Calculated properties

SnV$_{4}$O$_{12}$ (C2/c) by GGA-PBEsol => density 4.17 g/cm³, energy above competing phases 36 meV/atom
K$_{3}$GaS$_{3}$ (0 1 1) surface (P2$_{1}$/c) by r²SCAN => surface energy 0.29 J/m2
Mg3CdSe4 (Pmn21) by r²SCAN => formation energy -1.29 eV/atom
orthorhombic perovskite barium titanate by HSE06 => calculated least direct gap 4.37 eV, calculated band gap with spin-orbit coupling 3.88 eV, density 5.99 g/cm³, energy above competing phases -28 meV/atom [expt.: BaTiO3 (tetragonal perovskite): band gap 3.2 eV (approximate value); BaTiO3 (tetragonal, P4mm): smallest direct gap 3.13 eV (single crystal, 298 K, from k^2 extrapolation, optical absorption edge), density 6.02 g/cm³ (calculated from crystal structure)]
Cu$_{4}$CdSi$_{2}$S$_{7}$ (Cc) by r²SCAN => density 4.17 g/cm³, energy above competing phases 15 meV/atom, cohesive energy 3.92 eV/atom
BaCuSi (P6$_{3}$/mmc) by r²SCAN => formation energy -0.30 eV/atom
Ba2TiO4 (P21/c) by r²SCAN => bulk modulus 70 GPa
RbBaTaS$_{4}$ (Pnma) by r²SCAN => density 4.20 g/cm³, energy above competing phases -41 meV/atom, cohesive energy 4.94 eV/atom
HfZr$_{3}$N$_{2}$ (P$\bar{3}$m1), neutral vacancy on the nitrogen sublattice ($\mathrm{V_{N}}$) by r²SCAN => change of the net moment by a vacancy -1.66 μB
Ti2Rh5Al (Pbam), compare: mixture by RPBE against the same mixture relaxed again => energy in RPBE above the mixture of its competing phases -31 meV per atom
MgGaAlTe$_{4}$ (I$\bar{4}$) by r²SCAN => bulk modulus 30 GPa
Cu$_{2}$CdSiSe$_{4}$ (I$\bar{4}$2m), without spin polarization by r²SCAN => formation energy -0.47 eV/atom
K2P (R-3m) by HSE06 => calculated band gap 0.70 eV
Ta3S2 (Aem2) by r2SCAN-L => formation energy -0.83 eV/atom
CoIr7 (Fm-3m) by r²SCAN => volume 13.9 Å³/atom
YIrO$_{4}$ (P2$_{1}$/c) by r²SCAN => volume 12.6 Å³/atom
PbIn2O5 (Cmcm) by r²SCAN => density 7.18 g/cm³, energy above competing phases 43 meV/atom, cohesive energy 4.20 eV/atom
lanthanum borate (LaBO$_{3}$) (Pnma) by r2SCAN+rVV10, at 300 K with vibrations => volume at 300 K with vibrations by r2SCAN 12.41 Å³ per atom [expt.: volume 12.52 Å³/atom (diffraction)]
Hf$_{4}$ON (P2$_{1}$/c) by r2SCAN+rVV10 => bulk modulus 192 GPa
ThRu3C (Pm-3m), (100) surface by r2SCAN+rVV10 => surface energy 2.50 J/m2
Cs$_{2}$KAuGe$_{4}$ (Pmmn) by r²SCAN => magnetic moment 0.00 μB/atom
Nb$_{2}$Ru$_{3}$Ge$_{2}$ (11$\bar{2}$0) surface (R3m) by the study of adsorption in HSE06+D4 (starting from r2SCAN's structures) => adsorption energy of CO by HSE06+D4 -2.85 eV
SrNi$_{2}$Sb$_{2}$ (0 0 1) surface (I4/mmm), without spin polarization by r2SCAN+rVV10 => surface energy 0.91 J/m2
stannite-type CuZn$_{2}$InSe$_{4}$ by the study of doping limits (r2SCAN, against HSE06's band edges) => n-type doping limit below the conduction-band bottom 0.17 eV, p-type doping limit above the valence-band top 0.29 eV, lower doping limit 0.17 eV